Formula  Symmetry  Case  Method  Remark  Result  lab value
Nb3C  #71  -  LDA  -  DOS near EF (about ±0.2 eV) 0.759 states/eV per atom; Fermi-surface average of vF 3.340 10⁵ m/s  -
MgCd4Se2Te3  I-4m2  -  HISS  -  calculated band-gap energy 2.0 eV  -
Mo2ZrCN2  I4/mmm  -  PET-OMat-S (machine-learned potential)  -  cell volume per atom 11 A^3/atom  -
Nb2Co  #140  under biaxial strain of +3% in the (110) plane  PET-OMAD-S (machine-learned potential)  without LO-TO splitting  top zone-centre optical mode 258 cm-1  -
InAlPAs  #156  -  LDA  -  calculated minimum direct energy gap 1.174 eV  -
Ga2Al2N3Sb  #5  -  HSE  -  softest optical mode frequency at q = 0 (negative if unstable) 121.5 cm-1  -
MgLu2O4  Fd-3m  -  r²SCAN  -  softest optical mode frequency at q = 0 (negative if unstable) 54.30 cm-1  -
rh-In2O3  -  -  GGA-PBEsol  -  cell volume per atom 13 A^3/atom  volume = 12.61 Å³/atom (diffraction)
MgZnSeS  P1  +2.4% biaxial strain in the (001) plane  r²SCAN  -  softest optical mode frequency at q = 0 (negative if unstable) 64.65 cm-1; ε∞ (isotropic average) 5.182; static refractive index n(0) averaged over directions 2.276  -
RbCdP  P63/mmc  on the lattice of KCdP  GGA-PBEsol  without LO-TO splitting  top zone-centre optical mode 286 cm-1  -
RhSb  #198  -  HSE  -  heat of formation -0.5 eV atom⁻¹  -
BaRhZn2  #160  -  SOGGA11  -  cell volume per atom 26 A^3/atom  -
In6As5Sb  #156  -  GGA-PBEsol  -  bulk modulus K 53 GPa  -
Mo6N  #162  -  GGA-PBEsol  without LO-TO splitting  top zone-centre optical mode 601 cm-1  -
YPtGe3  #107  -  r²SCAN  -  out-of-plane (c-axis) ρλ product 42.95 10⁻¹⁶ Ω m²  -
IrAg3  #65  lattice parameters set to IrRh3 values  GGA-PBEsol  -  room-temperature resistivity 6 μΩ cm  -
Sc3Y2GaN6  P3m1  -  HSE  -  calculated band-gap energy 2.3 eV  -
K2TiH6  #189  -  HSE  -  softest optical mode frequency at q = 0 (negative if unstable) 82.94 cm-1  -
Ti2ZrVGe2  #115  -  GGA-PBEsol  -  bulk modulus K 137 GPa  -
CrCdAlF6  P312  -  HSE  -  heat of formation -2.4 eV atom⁻¹  -
Sc2BaSnO6  #146  lattice parameters set to Sc2PbSnO6 values  GGA-PBEsol  -  static εr 16  -
CsRb4I2Cl3  #71  -  GGA-PBEsol  -  vt (polycrystal) 1.345 km/s; Debye temperature ΘD from the average sound velocity 128.9 K  -
Y4As3Sb  #65  -  LDA  -  cell volume per atom 24 A^3/atom  -
NbV2In3  #12  -  PET-OMAD-S (machine-learned potential)  -  G_Hill 49.75 GPa; E_Hill 132.9 GPa; polycrystalline Poisson's ratio ν (Hill average) 0.336; longitudinal sound speed in the polycrystalline material 4.857 km/s; vt (polycrystal) 2.416 km/s; Debye temperature ΘD from the average sound velocity 310.8 K  -